DFT results

crystal	space group	system	method	remark	result	experimental value
c-BP	-	-	SCAN	-	lattice parameter along the a axis 4.525 Å	a = 4.538 Å (sphalerite, 298 K, low-temperature form)
CsLaP₄O₁₂	P2₁, #4	-	GGA-PBE	-	volume 17.0 Å³/atom	volume = 16.23 Å³/atom (293 K, diffraction)
cubic perovskite TlMnCl3	Pm-3m	-	BLYP	-	volume 27.2 Å³/atom	-
cubic perovskite BaTiO₃	-	-	r2SCAN0	-	E_f -3.45 eV atom⁻¹	BaTiO3 (P4mm): formation enthalpy = -3.4405 eV/atom (298 K)
InN	-	-	LAK	without LO-TO splitting	top zone-centre optical mode 567 cm-1	InN (F-43m): highest zone-centre phonon = 457 cm⁻¹ (film, Raman scattering)
spinel CdCr2O4	Fd-3m	-	AM05	in its own antiferromagnetic order	net magnetization 0.00 μB per atom	-
rock-salt AgBr	Fm-3m	on the r2SCAN structure	r2SCAN with independent particles and HSE06's gap, where absorption reaches 1 per μm	by direct transitions alone, 1.74 eV above the indirect gap	calculated optical band gap energy 3.77 eV	band gap = 2.5 eV (powder, UV-vis diffuse reflectance)
zircon-type DyVO₄	-	-	GGA-PBE	-	C33 299 GPa; C44 44.9 GPa; C66 18.4 GPa	C66 = 15 GPa
green phase BaY₂CuO₅	-	-	RPBE	-	volume 14.5 Å³/atom	volume = 13.67 Å³/atom (diffraction)
rhombohedral CsGeI₃	-	geometry optimized at the r²SCAN+rVV10 level	TASK	-	calculated minimum vertical gap between the valence and conduction bands 1.11 eV	band gap = 1.6 eV
spinel Sn₃N₄	-	geometry: r2SCAN	r2SCAN0	-	calculated minimum vertical gap between the valence and conduction bands 2.59 eV	band gap = 1.6 eV (γ, spinel, direct, approximate)
KIO₄	I4₁/a, #88	-	revPBE	of the electrons alone, at long wavelengths	n 1.55; Δn 0.0214	refractive index = 1.63 (at 589 nm)